Computed values

Q: What does DFT-PBE give for a neutral zinc vacancy (VZn) in BaZnAsF (P4/nmm) (32-atom cell, from the pure elements) (remark: doubtful)?
A: The formation energy E_f is 1.6 eV.

Task: estimate the revPBE result for the (10-10) surface of ZrN (P63/mmc) (11.0 Å film).
Answer: density of states within about 0.2 eV of the Fermi energy 0.364 states/eV per atom

Task: estimate the DFT-PBEsol result for the (100) surface of Si2CGe (Pmn21) (8.4 Å film).
Answer: theoretical direct band gap 0.491 eV

Task: estimate the SevenNet-0 (machine-learned potential) result for Y3AlIn2N6 (P3m1).
Answer: Voigt–Reuss–Hill shear modulus 35.94 GPa, Hill-averaged Young's modulus 97.68 GPa, single-crystal elastic constant C11 171.8 GPa, single-crystal elastic constant C12 92.82 GPa, single-crystal elastic constant C13 91.47 GPa and single-crystal elastic constant C33 146.3 GPa

Q: What does revPBE give for the (001) face of Pt2Mo-type VNi2 (Immm) (7.5 Å film)?
A: The density of states within about 0.2 eV of the Fermi energy is 1.421 states/eV per atom.

Task: estimate the DFT (LDA) result for a neutral Se-on-S antisite (site 9 of 9) in Hf5S9Se (P3m1) (45-atom cell, from the pure elements) (remark: doubtful: it includes the strain energy of another functional's geometry).
Answer: formation energy E_f 0.5 eV

Q: What does PBE+D3(BJ) give for a sheet of ReSSe (P-3m1) (3 layers)?
A: The average nearest-neighbor distance ⟨d_NN⟩ is 2.436 Å, the z_max − z_min of the atomic positions is 16.10 Å and the avg. interlayer spacing is 6.349 Å.

Task: estimate the DFT (r2SCAN) result for a (001) surface slab of cobalt metal (about 14 Å thick).
Answer: density of states within about 0.2 eV of the Fermi energy 0.649 states/eV per atom, spin polarization near E_F -60.60 % and max. atomic spin moment m_s 1.994 μ_B

Q: What does PBE+D3(BJ) give for a neutral tellurium vacancy (VTe) (site 1 of 2) in Ga4Te2SeS (P3m1) (32-atom cell)?
A: The mean radial displacement of the defect's first coordination shell (positive outward) is -0.290 Å and the maximum host-atom displacement Δr_max is 0.307 Å.

Q: What does r²SCAN+D3(BJ) give for neutral antisite tin on the sulfur sublattice (SnS) (next to 3 Ta) in TaSnS4 (P-3m1) (24-atom cell)?
A: The density of states within about 0.4 eV of the Fermi energy is 0.300 states/eV per atom.

Q: What does DFT-PBE give for the (100) face of LaNiSi (I4_1md) (8.4 Å film)?
A: The surface energy is 1.3 J m-2.

Task: estimate the DFT (r2SCAN) result for Sc2InAlN4 (I-4m2).
Answer: length of lattice vector a 4.499 Å and unit-cell parameter c 8.776 Å

Q: What does vdW-DF-cx give for a neutral ruthenium vacancy (VRu) (site 1 of 2) in hexagonal Laves phase ScRu2 (36-atom cell, Ru-rich) (remark: doubtful: it includes the strain energy of another functional's geometry)?
A: The formation energy E_f is 2.0 eV.

Q: What does MACE-MPA-0 (machine-learned potential) give for Cs3RbSe6 (Cm) (remark: doubtful: it relaxed to a cell whose proportions differ from the given one's by over 8%)?
A: The Voigt–Reuss–Hill shear modulus is 4.35 GPa, the Hill-averaged Young's modulus is 11.49 GPa, the maximum phonon frequency at Γ (simulation cell) is 237.6 cm⁻¹, the E_mix (ref. Rb2Se3 and Cs2Se3, both Cmc21) is 3.560 meV per atom, the ν_VRH is 0.320 and the longitudinal wave velocity of the polycrystalline aggregate is 2.042 km s⁻¹.

Task: estimate the DFT-PBEsol result for Sr2HfNbO6 (P2_1/c).
Answer: density of states within about 0.4 eV of the Fermi energy 0.241 states/eV per atom and E_mix (ref. SrHfO3 and SrNbO3, both Pnma) 37.64 meV per atom

Task: estimate the DFT (r2SCAN) result for a neutral tungsten vacancy (VW) in tungstenite (tungsten disulphide) (P6_3/mmc) (24-atom cell, S-rich) (remark: doubtful: it includes the strain energy of another functional's geometry).
Answer: formation energy E_f 3.8 eV

In experiments on PbTe (Fm-3m), the band gap is 0.3 eV (approximate).
Q: What does HSE06@PBE give for rock-salt PbTe (Fm-3m)?
A: The theoretical largest energy gap near the Fermi level is 1.003 eV and the theoretical highest occupied to lowest unoccupied eigenvalue gap is 1.003 eV.

In experiments on Al0.5Ga1.5O3 (alloy, monoclinic beta, C2/m), the band gap is 5.15 eV (film, XPS energy loss onset).
Q: What does GW (G0W0@PBE) give for Ga3AlO6 (R3)?
A: The theoretical E_gap is 5.4 eV.

Task: estimate the DFT-PBE result for tellurium-site phosphorus (PTe) (6-fold site) in a sheet of SnSb2Te4 (6.25% P).
Answer: z_max − z_min of the atomic positions 11.02 Å, average distance from the dopant site to its 6 nearest neighbors 2.945 Å and per-atom area change ΔA/A_0 -1.299 %

Q: What does PBE+D3(BJ) give for a sheet of In4Se3S (C2/m) (1 layer)?
A: The average electron effective mass is 0.20 mₑ.

Task: estimate the PET-MAD-S 1.6 (machine-learned potential) result for neutral antisite copper on the calcium sublattice (CuCa) in CaCu5 (P6/mmm) (36-atom cell, Cu-rich).
Answer: formation energy E_f 1.3 eV

Task: estimate the DFT-PBEsol result for GeSiO4 (Pmn2_1).
Answer: formation enthalpy -2.3 eV atom⁻¹

Q: What does vdW-DF give for zirconium(IV) sulfide (P6_3/mmc)?
A: The volume is 25 Å³/atom.

Task: estimate the DFT-PBEsol result for the (001) face of FeSi-type rhenium monosilicide (7.1 Å film).
Answer: average nearest-neighbor distance ⟨d_NN⟩ 2.438 Å, slab thickness between the outermost nuclei 5.745 Å and shortest interatomic distance 2.403 Å

Task: estimate the PBE+D3(BJ) result for Si substituting for Ga in zinc-blende GaSb (F-43m) (1 in 16) (remark: doubtful: it includes the strain energy of another functional's geometry).
Answer: substitutional energy 1.0 eV

Task: estimate the DFT-PBEsol result for Ti2HfCN2 (P3m1).
Answer: density of states within about 0.4 eV of the Fermi energy 0.350 states/eV per atom

Task: estimate the AM05+U result for O substituting for N (site 4 of 4) in Ta3Mo3N4 (P4mm) (25% O).
Answer: density of states within about 0.4 eV of the Fermi energy 0.314 states/eV per atom

Q: What does DFT-PBE give for silicon-site gallium (GaSi) in SnGe4Si (P3m1) (1 in 4)?
A: The length of lattice vector a is 4.143 Å, the unit-cell parameter c is 10.23 Å, the average distance from the dopant site to its 4 nearest neighbors is 2.500 Å and the volume change per atom is 0.287 %.

Q: What does SCAN give for B4Al4P6SbAs (Imm2) (remark: doubtful: it includes the strain energy of another functional's geometry)?
A: The E_mix (ref. B2Al2P3As and B2Al2P3Sb, both Amm2) is 3.784 meV per atom.

Q: What does rev-vdW-DF2 give for Li2In2SeS3 (C2)?
A: The theoretical largest energy gap near the Fermi level is 1.931 eV and the theoretical highest occupied to lowest unoccupied eigenvalue gap is 1.931 eV.

Q: What does DFT-PBE give for the (010) face of CoCuSi2 (Pmc2_1) (16.9 Å film) (remark: doubtful: it includes the strain energy of another functional's geometry)?
A: The surface energy is 1.6 J m-2.

Task: estimate the r²SCAN+D3(BJ) result for the (100) face of iridium dioxide (P4_2/mnm) (6.8 Å film).
Answer: surface energy 2.6 J m-2